Calculated properties

Formula; Symmetry; System; Method; Remark; Result; measured
Sc2GaAl2N5; R3m; on the lattice of In2GaAl2N5; LDA; -; harmonic mean of the directional hole effective masses 0.725 m₀; -
ordered In₀.₅Ga₀.₅P; No. 156; -; PET-OMat-S (machine-learned potential); -; lowest zone-center optical phonon frequency (negative if imaginary) 59.67 cm-1; -
ordered Mg₃P₀.₅As₁.₅; No. 166; -; PBE; -; electron effective mass 0.08 m₀; -
BaPbZr2O6; Pmm2; -0.8% uniaxial strain along [001]; PBE; -; electron effective mass 0.69 m₀; -
In2GaAlO6; R3; +2% uniaxial strain along [0001], other dimensions held; revPBE; -; calculated band gap Eg 2.21 eV; -
cubic lanthanum aluminate; No. 221; +1% biaxial strain in the (001) plane; PBE; -; calculated band gap Eg 3.33 eV; unstrained LaAlO3 (perovskite, R-3c): band gap = 5.6 eV
ordered Sn₀.₅Ge₀.₅O₂; No. 65; -1% biaxial strain in the (001) plane; rigid-ion Morse (force field); -; lowest zone-center optical phonon frequency (negative if imaginary) 164.6 cm-1; -
BaSb₂; No. 11; -2.4% uniaxial strain along [001]; PBEsol; doubtful; density of electronic states g(E) within roughly 0.2 eV on either side of the Fermi level 0.120 states/eV per atom; -
W₃VGeSi₇; No. 8; -; optB88-vdW; doubtful: it includes the strain energy of another functional's geometry; formation enthalpy -0.12 eV atom⁻¹; -
ZrReS₂Te₂; No. 187; at 1 GPa; r²SCAN+D3(BJ); -; average volume per atom 22.3 Å³/atom; -
ordered In₀.₅Al₀.₅P₀.₅As₀.₅; No. 156; -; SevenNet-0 (machine-learned potential); -; average volume per atom 24.8 Å³/atom; -
MgZnO2; P3m1; +1.6% uniaxial strain along [0001]; rSCAN; -; calculated lowest direct bandgap 1.999 eV; MgZnO2 (alloy, P63mc): band gap = 4.5 eV (film)